First-principles data

scandium pyrogermanate (space group P2₁/c, #14) was studied in r2SCAN, where its bulk modulus equals 142 GPa. Within r²SCAN+rVV10, InSnSb (space group P3m1, #156) is found to have a volume of 35 Å³/atom. Within Boltzmann equation in PET-OMat, on a structure that the potential relaxed and DFT didn't, AgCdGaTe₃ (space group Cm, #8) (temperature: 300) is found to have a mean lattice thermal conductivity at 300 K by the Boltzmann equation in a learned potential of 1.74 W/(m K), a lattice thermal conductivity in its best direction at 300 K by the Boltzmann equation in a learned potential of 1.79 W/(m K), a lattice thermal conductivity in its worst direction at 300 K by the Boltzmann equation in a learned potential of 1.65 W/(m K), a ratio of the best direction's lattice thermal conductivity to the worst's at 300 K by the Boltzmann equation in a learned potential of 1.08, a mean lattice thermal conductivity with one isotope of each element at 300 K by the Boltzmann equation in a learned potential of 1.75 W/(m K) and a mean width of the phonons, as a share of their frequency, at 300 K by the Boltzmann equation in a learned potential of 3.69 %. Co₂GaGe (space group Fm-3m, #225) (double counting: fixed, bands: r2scan, kelvin: 600) was studied in r²SCAN+DMFT at 600 K with a fixed double counting, paramagnetic, with an assumed rate for phonons (remark: with mostly assumed scattering), where its resistivity at 600 K by DMFT equals 62 μΩ cm. Within r²SCAN+rVV10, the (10-13) surface of CaPtP (space group P63/mmc) is found to have a surface energy of 1.3 J/m2. Within r²SCANh, Lu₄As₂O₉ (space group P1, #1) (remark: without LO-TO splitting) is found to have a top optical phonon of 771 cm-1. Within G0W0 with spin-orbit coupling, Sr4Ti5Si4O22 (space group C2/m) is found to have a calculated band gap of 4.5 eV. The (107) surface plane of Tb₂Mg (space group I4/mmm, #139) was studied in r2SCAN, where its work function equals 3.1 eV. Within G₀W₀@r²SCAN (with r²SCAN's spin-orbit coupling added), tetragonal strontium molybdate is found to have a calculated least direct gap by G0W0 with spin-orbit coupling of 6.23 eV and a calculated excess of the least direct gap over the band gap by G0W0 with spin-orbit coupling of 0.00 eV. Within HSE06, on the structure from r²SCAN, of the electrons alone, at long wavelengths, orthorhombic Gd₂TiO₅ is found to have a refractive index in HSE06 of 1.988 and a birefringence in HSE06 of 0.021. Sc₅Bi₂ (space group Cmcm, #63) was studied in r²SCAN+rVV10, where its energy of formation equals -0.6 eV/atom. ScTaC2 (space group R-3m) was studied in r2SCAN, where its net moment equals 0.0 μB/atom. Within r²SCAN+rVV10, ordered Sn₀.₅Ge₀.₅Se (space group Pm, #6) (remark: without scattering by electrons) is found to have a lattice thermal conductivity along a at 300 K by the Boltzmann equation in r2SCAN of 1.62 W/(m K), a lattice thermal conductivity along b at 300 K by the Boltzmann equation in r2SCAN of 2.23 W/(m K), a lattice thermal conductivity along c at 300 K by the Boltzmann equation in r2SCAN of 1.45 W/(m K), a mean lattice thermal conductivity with one isotope of each element at 300 K by the Boltzmann equation in r2SCAN of 1.78 W/(m K) and a lattice thermal conductivity in its best direction at 300 K by the Boltzmann equation in r2SCAN of 2.23 W/(m K). BaGa2SiSe6 (space group P1) was studied in r²SCAN+rVV10, where its volume equals 26 Å³/atom. Within r2SCAN, TlCuHfSe₃ (space group Cmcm, #63) is found to have a calculated band gap of 0.7 eV. Within r²SCAN+U, SrSCl (space group C2/m, #12) is found to have a volume of 32 Å³/atom. Within r²SCAN+rVV10, Li5AsSe4Br2 (space group Amm2) is found to have a density of 3.65 g/cm³, an energy above competing phases of 25 meV/atom and a cohesive energy of 3.20 eV/atom. Within HSE06, Zn₃WN₄ (space group Pmn2₁, #31) is found to have a calculated least direct gap of 4.08 eV. Within Boltzmann equation in the hybrid HSE06, MgNi₂F₆ (space group P-31m, #162) is found to have a share of the lattice thermal conductivity that is tunnelling between modes at 300 K by the Boltzmann equation in HSE06 of 4.25 % and a mean width of the phonons, as a share of their frequency, at 300 K by the Boltzmann equation in HSE06 of 1.37 %. In the lab, MgCN2 (R-3m) shows a formation enthalpy of -61 kcal/mol (298 K). Within r2SCAN, MgCN2 (space group R-3m) is found to have an energy of formation of -0.8 eV/atom. Zr₃InC₂ MAX phase was studied in r2SCAN, where its ratio of the second-greatest to the greatest of the three principal plasma energies equals 1, its share of sunlight that a flat surface absorbs equals 49 %, its transmittance of daylight through a film 200 nm thick equals 0.00 %, its plasmonic quality −ε1/ε2 at 555 nm equals 0.00, its reflectance at 555 nm equals 49 % and its contrast of the reflectance between polarisations at 555 nm equals 4 points. Ruddlesden–Popper Ba₃Zr₂O₇ was studied in r2SCAN, where its density equals 6.08 g/cm³, its energy above competing phases equals -1 meV/atom and its cohesive energy equals 6.59 eV/atom. Within HSE06, Rb₂PdF₆ (space group P6₃mc, #186) is found to have a calculated least direct gap of 4.67 eV. When Cd0.25Zn0.75S (alloy, P63mc) is measured, the band gap is 3.2 eV (film, optical absorption). Within HSE06, CdZn3S4 (space group P-43m) is found to have a calculated band gap of 3.0 eV.